## K₅AgS₃ (potassium silver sulfide) (space group No. 189), +1.5% biaxial strain in the (0001) plane, other dimensions held
HSE06@PBE results
calculated Eg^dir: 2.093 eV

## PbSiO₃ (space group No. 221)
r2SCAN meta-GGA results
calculated Eg^dir: 3.728 eV

## Ba₂InSbO₆ (space group No. 148)
GGA-PBEsol results
remark: doubtful
calculated Eg^dir: 0.846 eV

## In₂SnSiO₇ (space group No. 8)
HSE06@PBE results
calculated Eg^dir: 3.768 eV

## BaAlSiH (space group No. 156), +1% biaxial strain in the (0001) plane
LDA (VWN) results
calculated Eg^dir: 1.082 eV

## MgHg₃S₄ (magnesium mercury sulfide) (space group No. 6)
TASK results
calculated Eg^dir: 1.389 eV

## zincblende AlSb
GGA-PBEsol results
calculated Eg^dir: 1.473 eV
experiment: smallest direct gap 2.22 eV

## Ca₂TiSiO₆ (space group No. 123)
HSE06 hybrid DFT results
calculated Eg^dir: 4.037 eV

## CdAs (cadmium arsenide) (space group No. 61)
HSE06 hybrid DFT results
remark: doubtful: the step to a band edge, which was taken from another method's bands, may not hold here
calculated Eg^dir: 0.726 eV

## SnSSe, sheet
GGA-PBE results
calculated Eg^dir: 0.558 eV

## Hf4ZrSe10 (space group P-3m1), +1.2% biaxial strain in the (0001) plane
HSE06@PBE results
calculated Eg^dir: 1.948 eV

## YGa₂Al₃N₆ (yttrium gallium aluminum nitride) (space group No. 156)
GGA-PBEsol results
calculated Eg^dir: 2.232 eV

## Sr4CuCoN4 (space group C2/m), -0.5% biaxial strain in the (001) plane
GGA-PBEsol results
remark: doubtful: the gap is so narrow that the bands may be crossed or inverted
calculated Eg^dir: 0.134 eV

## GaAlAs₂ (gallium aluminum arsenide) (space group No. 156)
PBE+D3 results
calculated Eg^dir: 0.699 eV

## Ba2CaWS6 (space group I4/m), -1% biaxial strain in the (001) plane
HSE06@PBE results
calculated Eg^dir: 1.328 eV

## K₂TaNbO₆ (potassium tantalum niobium oxide) (space group No. 160), +3% biaxial strain in the (0001) plane
GGA-PBE results
calculated Eg^dir: 2.562 eV

## SnSiO₄ (space group No. 65), -1.5% biaxial strain in the (010) plane
PBE0@PBE results
calculated Eg^dir: 5.171 eV

## Cs₂ClBr (space group No. 166)
GW (G0W0 from PBE) results
calculated Eg^dir: 6.968 eV

## Zn₅S₃Se₂ (space group No. 160), +3% biaxial strain in the (10-10) plane
mBJ results
calculated Eg^dir: 2.731 eV

## BN (space group P-6m2), +4.5% biaxial strain in the (0001) plane
GW (G0W0 from PBE) results
calculated Eg^dir: 5.607 eV
experiment: BN (hexagonal (layered), P63/mmc): smallest direct gap 6.42 eV (film, 300 K, photocurrent excitation spectroscopy)

## alpha-quartz GeO₂
GW (G0W0 from PBE) results
calculated Eg^dir: 5.998 eV
experiment: band gap 6.6 eV (hexagonal, quartz type)

## Ca₂CdSnCl₈ (calcium cadmium tin chloride) (space group No. 99), at 1.5 GPa
PBE0@PBE results
calculated Eg^dir: 4.097 eV

## SnSi9 (space group R3m)
RPBE results
remark: doubtful: the gap is so narrow that the bands may be crossed or inverted
calculated Eg^dir: 0.472 eV

## PbBr₂ (lead bromide), sheet, +4.8% biaxial strain in its plane
HSE06@PBE results
calculated Eg^dir: 4.081 eV

## ZrSe₂ (zirconium selenide), sheet, +6% uniaxial strain in its plane, at right angles to a shortest lattice vector
HSE06@PBE results
calculated Eg^dir: 1.728 eV

## ZnAl2SiO6 (space group P-3m1), at 1.5 GPa
HSE06@PBE results
calculated Eg^dir: 2.645 eV

## ZnHF (space group No. 216)
HSE06 hybrid DFT results
calculated Eg^dir: 3.504 eV

## GaScBN₃ (space group No. 156)
mBJ results
calculated Eg^dir: 3.342 eV

## CaSe (space group Fm-3m), on the lattice of CaS
GW (G0W0 from PBE) results
calculated Eg^dir: 4.459 eV
experiment: unstrained CaSe (NaCl type, Fm-3m): smallest direct gap 4.9 eV (single crystal, 2 K, direct gap at X point)

## Be₄I₅Br₃ (space group No. 1), -0.5% biaxial strain in the (001) plane
DFT-LDA results
calculated Eg^dir: 4.601 eV

## Cd2Zn2S3Se (space group P3m1)
GW (G0W0 from PBEsol) results
calculated Eg^dir: 2.105 eV

## SrIBr (space group P4/nmm), at 0.5 GPa
WC results
calculated Eg^dir: 3.171 eV
experiment: SrIBr (Pnma) at ambient pressure: optical gap 5.7 eV (78 K)